Simulation summary

With DFT-r2SCAN, we obtain for neodymium oxide [P-3m1] a formation energy of -3.61 eV/atom. In the lab, it shows a formation enthalpy of -1809 kJ/mol (A-type). With r2SCAN+rVV10, we obtain for praseodymium niobate [C2/c] a formation energy of -3.43 eV/atom. With DFT-r2SCAN, we obtain for SrIr<sub>4</sub>In<sub>2</sub>Ge<sub>4</sub> [I-42m] a formation energy of -0.55 eV/atom. Calculations on YAlC [Cmcm] with r2SCAN+D4 yield a formation energy of -0.52 eV/atom. With DFT-HSE06, we obtain for Ba<sub>2</sub>CrO<sub>4</sub> [P2<sub>1</sub>/c] a formation energy of -2.58 eV/atom. With r2SCAN+rVV10, we obtain for CdRu15C64O64 [C2/m] a formation energy of -0.67 eV/atom. Calculations on Sr<sub>2</sub>Zn<sub>3</sub>As<sub>2</sub>O<sub>2</sub> [I4/mmm] with DFT-r2SCAN yield a formation energy of -1.49 eV/atom. With r2SCAN+rVV10, we obtain for Nd2RhSi3 [P6/mmm] a formation energy of -0.99 eV/atom. With DFT-r2SCAN, we obtain for YMgIn [P-62m] a formation energy of -0.53 eV/atom. With r2SCAN+U, we obtain for monoclinic ZrO2 [P21/c] a formation energy of -3.84 eV/atom. Experiment gives it a formation enthalpy of -1101 kJ/mol (at 298.15 K). Calculations on KDyTe2 [R-3m, #166] with DFT-r2SCAN yield a formation energy of -1.67 eV/atom. Calculations on antiperovskite Fe<sub>3</sub>CuN with DFT-r2SCAN yield a formation energy of 0.00 eV/atom.